crystal; space group; functional; computed minimum direct band gap [eV]; lab value
tin(II) chloride; C2/m; DFT-HSE06; 3.198; SnCl2 (Pnma): band gap 3.9 eV (300 K, diffuse reflectance)